| formula | space group | experiment | functional | result |
|---|---|---|---|---|
| KPb2 | P63/mmc | volume = 34.44 Å³/atom (diffraction) | r2SCAN meta-GGA | cell volume per atom 35.2 A^3/atom |
| P2O5 | R-3m | P2O5 (amorphous): bulk modulus = 24.8 GPa (293 K) | r2SCAN+rVV10 | bulk modulus B0 88 GPa |
| Ti2Te2Se | R-3m | - | r2SCAN+rVV10 | total magnetic moment per atom 0.00 μB/atom |
| VFe3O6 | R32 | - | r2SCAN+U | formation energy from the elements -1.87 eV per atom |
| V2F9 | P1 | - | r2SCAN+U | cell volume per atom 12.9 A^3/atom |
| MnCoCa2O5 | Pnma | - | r2SCAN+U | total magnetic moment per atom 0.00 μB/atom |
| vanadium(III) bromide (VBr3) | P-1 | - | constrained RPA (on r2SCAN's bands without spin) | on-site exchange interaction J of the frontier d bands in the constrained random-phase approximation 0.42 eV; energy needed to transfer an electron from one ion to another, normalized by its orbitals' broadening from hopping 2.90; cRPA U/W ratio of the frontier d bands 4.61; U_cRPA (frontier d bands) 3.3 eV |
| MoYSbO6 | P-42_1m | - | r2SCAN+rVV10 | formation energy from the elements -2.50 eV per atom |
| IrAgRb2Br6 | Fm-3m | - | r2SCAN meta-GGA | cell volume per atom 30.0 A^3/atom |
| CuPb4O5 | P2_1/m | - | r2SCAN meta-GGA | volumetric mass density 7.72 g/cc; E_coh 4.05 eV per atom |
| Re6Co6Si | R-3m | - | r2SCAN meta-GGA | maximum local magnetic moment 1.20 μB; saturation magnetization 0.00 T; spin polarization ratio at the Fermi energy (absolute value) 0.0 %; min(E_non-FM) − EFM -25 meV per magnetic atom |
| RhSrSi | P4/nmm | - | r2SCAN+rVV10 | cell volume per atom 24.3 A^3/atom |
| strontium monofluoride (SrF) | P4/mmm | - | DFT (PBE) | maximum local magnetic moment 0.18 μB; saturation magnetization 0.00 T; spin polarization ratio at the Fermi energy (absolute value) 0.0 %; min(E_non-FM) − EFM 0.0 meV per magnetic atom |
| GdLa2As2 | P-3m1 | - | r2SCAN meta-GGA | formation energy from the elements -1.36 eV per atom |
| Sr2Fe2O5 | Cmmm | Sr2Fe2O5 (brownmillerite, Ima2): Néel temperature = 700 K (approximate) | r2SCAN linear response, Monte Carlo | Néel temperature from linear-response theory 779 K |
| Ti2OsIr5B | P4/nmm | - | r2SCAN meta-GGA | cell volume per atom 13.7 A^3/atom |
| CuY2RbSe4 | Cmcm | - | r2SCAN meta-GGA | volumetric mass density 5.06 g/cc; ΔE vs. competing phases -21 meV/atom; E_coh 4.63 eV per atom |
| NiMg2Sc3Si3 | Amm2 | - | r2SCAN meta-GGA | volumetric mass density 3.48 g/cc; ΔE vs. competing phases 55 meV/atom; E_coh 4.44 eV per atom; density of states at the Fermi level 0.63 per eV per atom |
| VF2 | Pa-3 | - | DFT (PBE) | total magnetic moment per atom 0.00 μB/atom |
| TcMnCa2O6 | P2_1/m | - | r2SCAN+U | calculated energy band gap 0.00 eV |
| VSr2TlO6 | P2_1/c | - | DD-r2SCANH with spin-orbit coupling | calculated energy band gap 2.73 eV |
| Li2NCl2 | I4/mmm | - | r2SCAN meta-GGA | total magnetic moment per atom 0.00 μB/atom |
| MnNi2Na2Cl8 | C2/m | - | r2SCAN+U | volumetric mass density 2.84 g/cc; ΔE vs. competing phases 20 meV/atom |
| BaGaSnH | P3m1 | - | HSE06 hybrid DFT | calculated Eg^dir 0.81 eV; volumetric mass density 5.61 g/cc; ΔE vs. competing phases -21 meV/atom |